DFT results

| Formula | Symmetry | Theory | Remark | Volume [Å³/atom] | observed |
|---|---|---|---|---|---|
| trigonal TaNbCN | P3m1 | GGA-PBEsol | - | 11.0 | - |
| AgP2VS6 | P2/c | rVV10 | not the ground state | 20.8 | volume 20.47 Å³/atom (diffraction) |
| tetragonal Ag$_4$CuIn | P4/mmm | MACE-MPA-0 (machine-learned potential) | - | 17.9 | - |
| tetragonal TaPd$_5$Al$_4$ | P4/mmm | r²SCAN | - | 14.6 | - |
| orthorhombic MnCoFe$_6$Ni$_{16}$ | Cmmm | MEAM (force field) | - | 11.3 | - |
| orthorhombic CsSr$_2$SbO$_5$ | Immm | GGA-PBEsol | - | 16.4 | - |
| MnNi2Ga3 | P4/mmm | r²SCAN | - | 12.6 | - |
| Ca2CuNiSi4 | Imm2 | HISS | - | 17.8 | - |
| cubic Rb$_2$MgCdF$_6$ | Fm$\bar{3}$m | r²SCAN | - | 15.1 | - |
| monoclinic Zn$_2$GeTe$_4$ | C2 | r²SCAN | - | 30.3 | - |
| monoclinic FePtMn$_3$Ni$_3$ | Pm | GGA-PBEsol | - | 11.8 | - |
| rhombohedral strontium nickelate | R$\bar{3}$m | r²SCAN | - | 11.0 | - |
| trigonal CoNiCu$_2$ | P3m1 | GGA-PBEsol | - | 10.8 | - |
| In2Sb2Te5S | Cm | HSE06+D3(BJ) | - | 28.9 | - |
| Ni5Pt3Si4 | I-42m | optB88-vdW | - | 13.9 | - |
| Nb5Fe | C2/m | PET-OMat-S (machine-learned potential) | - | 17.1 | - |
| monoclinic Ge$_5$S$_2$Se$_2$Te | Cm | MACE-MPA-0 (machine-learned potential) | doubtful: it relaxed to a cell whose proportions differ from the given one's by over 8% | 24.2 | - |
| cubic MgLa$_2$Zn | Fm$\bar{3}$m | r2SCAN+D3(BJ)-ATM | - | 28.2 | - |
| monoclinic TaW$_2$Mo$_8$ | C2/m | EAM (force field) | - | 15.9 | - |
| hexagonal CaLa$_2$Ag$_6$ | P6/mmm | GGA-PBEsol | - | 23.2 | - |
| monoclinic Hf$_5$ZrO$_2$ | C2 | MACE-MPA-0 (machine-learned potential) | - | 17.3 | - |
| monoclinic Mg$_3$Hg$_2$STe$_4$ | Cm | HSE | - | 32.3 | - |
| monoclinic Ta$_5$WC$_6$ | C2/m | r²SCAN | - | 11.0 | - |
| TlAsSe₃ | P2₁, #4 | PET-MAD-S 1.6 (machine-learned potential) | - | 30.3 | - |